At the DFT-PBEsol level, ordered InTe0.6S0.4 in I4/mmm shows an electronic density of states near the Fermi level (within about 0.2 eV) of 0.398 states/eV per atom.

According to DFT-PBEsol, Cd2HgZnS4 in P3m1 (-1% uniaxial strain along [11-20]) has a mean ε_trans of 0.343 %.

At the PET-OMAD-S+D3(BJ) (machine-learned potential) level, Al3As4Bi2Ga3 in Cm shows a formation energy per atom of -0.1 eV/atom.

As measured, unstrained K2SiF6 (Fm-3m) has an optical gap of 9.6 eV (powder, 7.3 K, exciton peak in synchrotron VUV luminescence excitation spectrum). According to B3LYP, hieratite (potassium silicofluoride) (under biaxial strain of +3% in the (001) plane, other dimensions fixed) has a computed E_g of 9.3 eV.

According to SevenNet-l3i5 (machine-learned potential), O6SnSr2Zr in Fm-3m has a volume per atom of 14 Å3/atom.

At the PBE+D3(BJ) level, In2SeS in P-3m1 (-4.5% biaxial strain in the (0001) plane) shows a cell length a of 3.778 angstrom, a unit-cell edge length c of 16.92 angstrom, a density ρ of 5.409 g/cm^3, a ⟨d_NN⟩ of 2.560 angstrom, a shortest bond length from Se to its first coordination sphere of 2.609 angstrom and a maximum first-shell Se–neighbour separation r_max of 2.609 angstrom.

According to DFT (LDA), Ta2NbN3 in Cm (-0.8% biaxial strain in the (001) plane) has an electronic density of states near the Fermi level (within about 0.2 eV) of 0.057 states/eV per atom, a strain energy of 3.390 meV atom⁻¹ and a mean in-plane stress σ_∥ (positive = tensile) of -6.571 GPa.

At the MACE-MPA-0 (machine-learned potential) level, Ca2O6SnTa in P4/mmm shows a formation energy per atom of -2.6 eV/atom.

At the DFT-r2SCAN level, B1 scandium monosulphide (-1% (001) biaxial strain) shows an electronic density of states near the Fermi level (within about 0.2 eV) of 0.506 states/eV per atom, an average Fermi velocity of 7.541 10⁵ m/s, a strain energy of 3.294 meV atom⁻¹ and a mean in-plane stress σ_∥ (positive = tensile) of -2.909 GPa.

According to DFT-PBEsol, sodium tetrathioarsenate in P-43m has a density ρ of 1.421 g/cm^3, a ⟨d_NN⟩ of 2.412 angstrom, a cell length a of 6.826 angstrom and a ⟨d_NN⟩ (As site, 4-fold coordination) of 2.182 angstrom.

According to DFT-PBE, FeNi2 in Cmmm (-1.5% (100) biaxial strain) has an electronic density of states near the Fermi level (within about 0.2 eV) of 0.843 states/eV per atom, a spin polarization P close to the Fermi level of -62.95 %, a largest local magnetic moment (spin contribution) of 2.738 μB, a strain energy of 4.217 meV atom⁻¹ and a mean in-plane stress σ_∥ (positive = tensile) of -3.834 GPa.

At the GFN1-xTB (tight binding) level, ordered W0.25Mo0.75S2 in Cm (+1% [010] uniaxial strain) (remark: doubtful: it relaxed to a cell whose proportions differ from the given one's by over 8%) shows a strain energy of 0.824 meV atom⁻¹ and a σ (uniaxial, tension positive) of 1.482 GPa.

At the PET-MAD-S 1.6 (machine-learned potential) level, Al3BGa5N12Sc3 in P31m shows a volume per atom of 11 Å3/atom.

According to DFT-PBEsol, As4C2Nb3Ta3 in P-3m1 has an electronic density of states near the Fermi level (within about 0.4 eV) of 0.698 states/eV per atom.

At the DFT-PBE level, TiSnSi2O8 in P3 (P3 order with 88% unlike pairs) shows a volume per atom of 21 Å3/atom.

At the DFT-PBEsol level, Pb2ZrTiO6 in P4mm (-1.2% biaxial strain in the (110) plane) shows an out-of-plane strain ε_⊥ for the (110) orientation of 0.848 %.

At the DFT-PBE level, InO6RbZr2 in I-42m shows an effective mass of electrons of 0.45 m₀.

At the GFN1-xTB (tight binding) level, 2H-SSeW in P63mc (+3.6% [0001]/[11-20] shear strain) shows a strain energy of 1.041 meV atom⁻¹ and a shear stress of 0.491 GPa.

At the DFT-PBE level, Ag4Br5Na in C2/m (+2.4% (001) biaxial strain) shows a maximum first-shell Ag–neighbour separation r_max of 3.019 angstrom and an out-of-plane strain ε_⊥ for the (001) orientation of -2.663 %.

At the r2SCAN+rVV10 level, Au3Ni3Sn2 in P-6m2 shows a computed E_g of 0.0 eV.

At the GFN1-xTB (tight binding) level, AlB7P8 in Imm2 (at 0.5 GPa) shows an electronic density of states near the Fermi level (within about 0.4 eV) of 0.103 states/eV per atom.

At the Stillinger-Weber (force field) level, ordered CdS0.75Se0.25 in R3m shows a volume per atom of 26 Å3/atom.

According to PBE+D3(BJ), Al8SSe3Te4 in P3m1 (-3.6% (0001) biaxial strain) has a volume per atom of 25 Å3/atom.

When GaN (2H, P63mc) at ambient pressure is measured, the band gap is 3.39 eV (300 K). At the GW (G₀W₀@PBE) level, gallium(III) nitride (at 3 GPa) shows a computed smallest valence-to-conduction band gap at the same k-point of 2.972 eV.